Task: estimate the DFT-r2SCAN result for Ti2WPd (P4/mmm).
Answer: ρ 10.20 g/cc, ΔE vs. competing phases -2 meV/atom, E_coh 5.71 eV atom⁻¹ and total density of states (TDOS) at EF 0.63 per eV per atom

Task: estimate the DFT-HSE06 result for SrGe2O5 (Cmce).
Answer: minimum vertical separation between the two lowest conduction bands near the CBM (HSE06, up to 5 eV) 0.76 eV

Task: estimate the r2SCAN+rVV10 result for InSn2Br5 (I4/mcm).
Answer: incompressibility 18 GPa

Task: estimate the r2SCAN+U+rVV10 result for KGdCuO3 (C2/m).
Answer: modulus of rigidity 52 GPa and elastic modulus 132 GPa

Task: estimate the DFT-r2SCAN result for the Ta2Au (301) surface (P42/mnm).
Answer: workfunction 4.00 eV

Q: What does DFT-PBEsol give for Ti4FeSb2 (I4/mcm)?
A: The ΔHf is -0.50 eV atom⁻¹.

Task: estimate the the study of adsorption in HSE06 (starting from r2SCAN's structures) result for the stannite CuZn2GaSe4 (102) surface (I-42m) (remark: at this coverage).
Answer: HSE06 adsorption energy of H 0.72 eV

Q: What does the study of adsorption in BEEF-vdW (on RPBE's structures) give for the orthorhombic TiNiSi (101) surface (Pnma)?
A: The Bayesian error estimate σ for the adsorption energy of hydrogen (BEEF-vdW) is 0.06 eV, the BEEF-vdW ensemble spread in ΔE_ads(OH) is 0.23 eV and the BEEF-vdW ensemble spread of the difference between the H* and OH* binding energies is 0.20 eV.

Q: What does r2SCAN+rVV10 give for (C4H4N2)(C2I2) (P-1)?
A: The ρ is 2.81 g/cc, the ΔE vs. competing phases is 530 meV/atom and the E_coh is 4.55 eV atom⁻¹.

Q: What does r2SCAN+rVV10 give for RbCd(NO2)3 (R3)?
A: The ΔHf is -0.76 eV atom⁻¹.

Q: What does DFT-r2SCAN give for Cu6GeWS8 (P63mc)?
A: The volume is 18.9 A^3/atom.
Experimentally, Cu6GeWS8 (P63mc) has a volume of 18.98 Å³/atom (diffraction).

Q: What does r2SCAN+rVV10 give for the (71-2) surface of Cu2HgIn2S5 (Cm)?
A: The surface energy per unit area is 0.61 J m-2.

Task: estimate the r2SCAN+rVV10 result for TiAuAl2 (P4/mmm).
Answer: modulus of rigidity 78 GPa and elastic modulus 197 GPa

Task: estimate the DFT-r2SCAN result for Ca4CeN4 (C2/m).
Answer: ΔHf -1.17 eV atom⁻¹

Task: estimate the the study of doping limits (r2SCAN, against HSE06's band edges) result for Tb2SeF4 (R-3m).
Answer: n-type Fermi-level limit below EC 0.79 eV and p-type Fermi level limit above Ev 0.96 eV

Q: What does DFT-r2SCAN give for Hg15Cd16CoO16Se16 (P1)?
A: The ρ is 7.78 g/cc, the ΔE vs. competing phases is 139 meV/atom and the E_coh is 2.43 eV atom⁻¹.

Task: estimate the DFT-r2SCAN result for sulfur dissolved at low concentration in TiNb3C4 (Cmmm).
Answer: enthalpy of solution of S substituting for C 0.24 eV, enthalpy of solution of S substituting for C at the solubility limit 1.77 eV and volume change per S atom substituting for C 10.0 Å³

Q: What does r2SCAN+rVV10 give for Sc3AlSi2 (Cmcm)?
A: The ρ is 3.19 g/cc, the ΔE vs. competing phases is 33 meV/atom, the E_coh is 5.08 eV atom⁻¹ and the total density of states (TDOS) at EF is 0.54 per eV per atom.

Task: estimate the DFT-r2SCAN result for LaPd3Si2 (C2/m).
Answer: magnetization M 0.00 Bohr magnetons per atom

Q: What does r2SCANh give for NaNbN2 (R-3m)?
A: The magnetization M is 0.00 Bohr magnetons per atom.

Task: estimate the DFT-r2SCAN result for ZnAlSbS (R3m).
Answer: incompressibility 58 GPa

Task: estimate the r2SCAN+rVV10 result for CdSb2S4 (C2/m).
Answer: ΔHf -0.43 eV atom⁻¹

Task: estimate the DD-RSH-CAM, as a correction to r2SCAN+rVV10 result for the (10-1) surface of Zn2(BO3)(OH) (P21).
Answer: E_vac − E_VBM (DD-RSH-CAM) 8.20 eV and DD-RSH-CAM electron affinity 0.60 eV

Task: estimate the DFT-r2SCAN result for metallic silver (no spin).
Answer: ρ 10.34 g/cc, E_coh 2.86 eV atom⁻¹ and total density of states (TDOS) at EF 0.258 per eV per atom
In the lab, Ag (Fm-3m) shows a density of 10.5 g/cm³ (bulk) and a cohesive energy of 284.55 kJ/mol (298 K).